Calculated properties

Q: What does HSE06 give for Na6ZnO4 (P63mc)?
A: The calculated energy gap is 3.17 eV.

Q: What does r2SCAN give for Cr3Pd13 (Amm2)?
A: The calculated energy gap is 0.00 eV.

Q: What does r²SCAN+rVV10 give for C4H4Br2O2 (Pbca)?
A: The calculated energy gap is 1.94 eV.

Task: estimate the r²SCAN+rVV10 result for Rb3CaHg2Cl9 (P-3m1).
Answer: calculated energy gap 1.77 eV

Q: What does HSE06 give for TlNi(CO3)2 (R-3)?
A: The calculated energy gap is 0.88 eV.

Task: estimate the HSE06 result for BaB2O3(OH)2 (P2/c).
Answer: calculated energy gap 6.71 eV

Q: What does r²SCAN+rVV10 give for K3ScSb2S6 (C2/m)?
A: The calculated energy gap is 1.74 eV.

Task: estimate the r2SCAN result for MgZn2O3 (Immm).
Answer: calculated energy gap 2.41 eV
When MgZn2O3 (alloy, P63mc) is measured, the band gap is 3.99 eV (film, optical transmission).